Calculated properties

We ran HSE06 on the Hf-Zn-Bi compound HfZnBi in I4/mmm, No. 139 and found that its volume is 22.6 Å³ per atom.

When Hf$_2$GeN$_4$ in I$\bar{4}$2d, No. 122 is calculated with r2SCAN, the volume is 12.7 Å³ per atom.

When In$_2$SbGaAlAs$_5$ in Cm, No. 8 is calculated with HSE06, the volume is 26.8 Å³ per atom.

We ran LDA on WRu3Ge4 in R3 and found that its volume is 14.2 Å³ per atom.

We ran PBEsol on Co$_3$SiAl$_2$ in P4/mmm, No. 123 and found that its volume is 11.0 Å³ per atom.

When Cl6Cs2GeZn in Fm-3m is calculated with LDA, the volume is 25.2 Å³ per atom.

When RbTlS (rubidium thallium sulfide) in R3m, No. 160 is calculated with HSE06, the volume is 35.1 Å³ per atom.

We ran r2SCAN on Al$_3$P$_2$Sb in Cm, No. 8 and found that its volume is 23.2 Å³ per atom.

When Sn5GeSi3C in Cm is calculated with HSE06, the volume is 24.7 Å³ per atom.

When the Au-Cu compound Au$_3$Cu$_2$ in C2/m, No. 12 is calculated with HSE06, the volume is 15.5 Å³ per atom.

We ran PET-OMat-S (machine-learned potential) on CdAlGaSe3Te in P1 and found that its volume is 28.7 Å³ per atom.

We ran SevenNet-0 (machine-learned potential) on Sm$_6$IrO$_{12}$ (samarium iridium oxide) in R$\bar{3}$, No. 148 and found that its volume is 14.8 Å³ per atom.

We ran PET-OMAD-S (machine-learned potential) on AlGaSe5 in I-4 (at 0.5 GPa) and found that its volume is 23.2 Å³ per atom.

When PbS$_2$ (lead(IV) sulfide) in I4/mcm, No. 140 is calculated with TPSS, the volume is 23.6 Å³ per atom.

We ran MACE-MPA-0 (machine-learned potential) on the La-Ir-Al compound LaIr$_2$Al$_3$ in P6/mmm, No. 191 and found that its volume is 18.4 Å³ per atom.

When CaMg$_2$WO$_6$ (calcium magnesium tungsten oxide) in R3, No. 146 is calculated with r2SCAN+D3(BJ), the volume is 11.4 Å³ per atom.

When IrCu2 in C2/m is calculated with r2SCAN+rVV10, the volume is 12.4 Å³ per atom.

When D022 TaAl3 in I4/mmm is calculated with r2SCAN, the volume is 15.6 Å³ per atom. Measurements on it find a volume of 15.75 Å³/atom (293 K, diffraction).

When the Sr-Y-Al compound SrYAl$_4$ in F$\bar{4}$3m, No. 216 (ε$_{biax}$ = +1% in the (110) plane) is calculated with HSE12s+SOC, the volume is 22.1 Å³ per atom.

We ran HSE06 on the Mg-Co-Zn-Hg compound Mg$_2$CoZn$_2$Hg in C2/m, No. 12 and found that its volume is 16.5 Å³ per atom.

We ran r2SCAN+rVV10 on ZrCu3NiGa in R3m and found that its volume is 13.3 Å³ per atom.

When HfLiNi in I4mm is calculated with PET-OMat-S (machine-learned potential), the volume is 15.2 Å³ per atom.

When the Mn-Ga compound Mn$_5$Ga in Cmmm, No. 65 is calculated with MACE-MPA-0 (machine-learned potential) (remark: doubtful: it relaxed to a cell whose proportions differ from the given one's by over 8%), the volume is 11.8 Å³ per atom.

When the V-Pd-Al compound VPd$_2$Al in Fm$\bar{3}$m, No. 225 is calculated with PBEsol (remark: not the ground state), the volume is 14.3 Å³ per atom.

When cubic perovskite NbBaO$_3$ (P = 15 GPa) is calculated with r2SCAN, the volume is 12.8 Å³ per atom. As measured, NbBaO3 (Pm-3m) at ambient pressure has a volume of 13.18 Å³/atom (diffraction).

We ran r2SCAN on PdAu2Ga in Fmmm and found that its volume is 16.3 Å³ per atom.

We ran rMS-RPBEl on PbHfO$_3$ (lead hafnate) in R3m, No. 160 and found that its volume is 14.5 Å³ per atom. As measured, PbHfO3 (Pbam) has a volume of 14.10 Å³/atom (100 K, diffraction).

When Ga$_4$InBP$_6$ in P3m1, No. 156 is calculated with PBEsol, the volume is 19.5 Å³ per atom.

We ran optB88-vdW on trigonal Zr2SSeTe2 in P3m1, #156 (+1.6% strain applied along the [11-20] axis) and found that its volume is 28.0 Å³ per atom.

We ran BEEF-vdW on Bi$_2$O$_2$S (bismuth oxysulfide) in Pnnm, No. 58 and found that its volume is 19.0 Å³ per atom.

When the Ta-Mo compound TaMo$_5$ in Cmmm, No. 65 is calculated with r2SCAN, the volume is 16.0 Å³ per atom.

When NaLaTe$_2$ (sodium lanthanum telluride) in R$\bar{3}$m, No. 166 is calculated with SCAN+rVV10, the volume is 34.2 Å³ per atom.